Ba2WO5 (Pnma) was studied in HSE12s, where its calculated VBM–CBM gap equals 4.46 eV. In experiments on Ba2WO5 (Pnma), the band gap is 3.9 eV (powder, UV-vis diffuse reflectance).

Within PBEsol, Sn3Si3C8 (R3m) (at 4.5 GPa) is found to have a calculated VBM–CBM gap of 0.00 eV.

Within PBEsol, Ba3SiO (Pm-3m) is found to have a calculated VBM–CBM gap of 0.00 eV. Experiment gives Ba3SiO (orthorhombic inverse perovskite, Pnma) a band gap of 0.62 eV (ceramic, 300 K, diffuse reflectance).

Ba2VO3H (Immm) (at 3 GPa) was studied in PBEsol+DMFT, where its calculated VBM–CBM gap equals 0.56 eV.

Ti4C2SnPb (P2/m) was studied in LDA, where its calculated VBM–CBM gap equals 0.00 eV.

C2H7N3O2 (P-1) (at 4 GPa) was studied in r2SCAN+D3(BJ), where its calculated VBM–CBM gap equals 3.80 eV.

Ca2PbCl6 (P-31m) (+1.5% biaxial strain in the (0001) plane, other dimensions held) was studied in SOGGA11-X, where its calculated VBM–CBM gap equals 6.65 eV.

Within r2SCAN, K4TlInCl6 (C2/m) (+1.5% biaxial strain in the (010) plane, other dimensions held) is found to have a calculated VBM–CBM gap of 3.78 eV.

Within vdW-DF3-opt2, C6H2F4 (P21/c) (at 8 GPa) is found to have a calculated VBM–CBM gap of 3.38 eV.

Within SCAN+rVV10, ZrTaSn2S8 (P2/m) is found to have a calculated VBM–CBM gap of 0.00 eV.

ordered MoReS2.5Te0.5Se (Pm) (+1.5% uniaxial strain along [100], other dimensions held) was studied in LDA, where its calculated VBM–CBM gap equals 0.00 eV.

C4H12F4O2Te2Pb2 (P-1) (at 4.5 GPa) was studied in LDA, where its calculated VBM–CBM gap equals 2.89 eV.

ScOI (Pmmn) was studied in HSE06, where its calculated VBM–CBM gap equals 3.12 eV.

Within HSE06+D3(BJ), CTe2 (P42/mnm) (at 4 GPa) is found to have a calculated VBM–CBM gap of 0.00 eV.

Within r2SCAN+rVV10, In2PbCl2Br2 (C2/m) (-1.2% biaxial strain in the (001) plane) is found to have a calculated VBM–CBM gap of 1.92 eV.

Within LAK, TeAsBr (C2/m) (on the lattice of TeAsI) is found to have a calculated VBM–CBM gap of 0.66 eV.